Calculated properties

We ran r²SCAN on WNiP (P4/nmm, #129) and found that its E_form is -0.27 eV per atom.
When Tl2SnBr6 (Fm-3m) is calculated with HSEsol, the E_form is -0.83 eV per atom.
When orthorhombic PbCl2 is calculated with HSE, the cell volume per atom is 27.7 A^3/atom. Experiment gives it a volume of 25.91 Å³/atom (diffraction).
We ran HSE on Cs3YF6 (I4/mmm) and found that its calculated bandgap energy is 7.31 eV.
We ran r²SCAN on TiMoBe4C4 (P63/mmc, #194) and found that its cell volume per atom is 8.1 A^3/atom.
We ran r²SCAN on Li6SrON2 (P-3m1, #164) and found that its net magnetization is 0.00 μ_B/atom.
When P3O2F11 (P1, #1) (NSP calculation) is calculated with r²SCAN+D4, the E_form is -2.70 eV per atom.
We ran GGA-PBE on TlSbF6 (R-3) and found that its E_form is -2.26 eV per atom.
When Ru2CrGe (Fm-3m, #225) is calculated with r²SCAN, the maximum local magnetic moment is 2.34 μ_B, the magnetization is 0.00 T and the energy advantage of parallel spin alignment over the best alternative arrangement is -62 meV per magnetic atom. As measured, Ru2CrGe (Fm-3m) has an ordered moment of 1.45 μB (Heusler, for Cr, powder neutron diffraction).
When LiV2O4 (Cm, #8) is calculated with r²SCAN+U, the transport spin polarization for the optimal current direction is 0.0 %, the max. AM spin splitting is 0.00 eV, the mean altermagnetic spin-splitting energy ⟨ΔE⟩ is 0.000 eV and the E(lowest non-altermagnetic order) − E(lowest altermagnetic order) is -86.7 meV per magnetic atom.
We ran GGA-PBE on Nb13Sb3 (Fm-3, #202) and found that its compression modulus is 170 GPa.
We ran r²SCAN+U on PbFe2F6 (Fddd) and found that its density is 5.27 g/cm^3 and its signed distance to the hull of all other phases (positive above) is 48 meV atom⁻¹.
We ran r²SCAN on K2CoO2 (Pnma, #62) and found that its maximum local magnetic moment is 2.17 μ_B, its magnetization is 0.00 T and its energy advantage of parallel spin alignment over the best alternative arrangement is -106.9 meV per magnetic atom.
When Cu2ZnGeS4 (P-42m, #111) is calculated with HSE, the calculated bandgap energy is 1.00 eV. As measured, Cu2ZnGeS4 (wurtz-stannite, Pmn21) has a band gap of 2.25 eV (direct).
We ran HSE on Rb2FeF6 (I4/mmm, #139) and found that its E_form is -2.57 eV per atom.
When AgBaSF (P4/nmm) is calculated with r²SCAN, the compression modulus is 58 GPa.
When W3MoS4I4 (R3m, #160) is calculated with HSE, the calculated bandgap energy is 1.83 eV.
When K2PtF4 (P4/mmm, #123) is calculated with derived from G₀W₀@HSE06, the Eg(G0W0) − Eg(HSE06) is 2.36 eV.
We ran r²SCAN+rVV10 on HgPtS2 (C2/m, #12) and found that its cell volume per atom is 21.4 A^3/atom.
We ran HSE on Cs3Bi (Fm-3m) and found that its calculated Eg (direct) is 1.39 eV.
We ran HSE on SrCuScTe3 (Cmcm, #63) and found that its calculated Eg (direct) is 1.21 eV.
We ran HSE on TlSe-type InGaTe2 (I4/mcm, #140) and found that its calculated bandgap energy is 0.00 eV.
When La2SnSe4 (I-42d, #122) (start: r²SCAN) is calculated with GW (G₀W₀@r²SCAN), the calculated bandgap energy is 2.18 eV.
We ran optB86b-vdW on tetragonal LaBiOS2 and found that its net magnetization is 0.00 μ_B/atom.